Simulation summary

formula, space group, case, experiment, theory, remark, result
WC-type NbN, P-6m2, -, "NbN (Fm-3m): band gap 0 eV (a metal, no gap)", rSCAN, -, calculated band gap 0.00 eV
Hf3SnO8, P-4m2, at 6 GPa, -, revPBE, -, calculated lowest direct bandgap 2.963 eV
Mo1 S1 Te1, P-3m1, "+3% biaxial strain in the (0001) plane, other dimensions held", -, GGA-PBE, doubtful: the gap is so narrow that the bands may be crossed or inverted, calculated band gap 0.02 eV
CdMnTi2O6, R3, "+1.5% biaxial strain in the (0001) plane, other dimensions held", -, DFT-LDA, -, net magnetic moment μ 0.50 Bohr magnetons per atom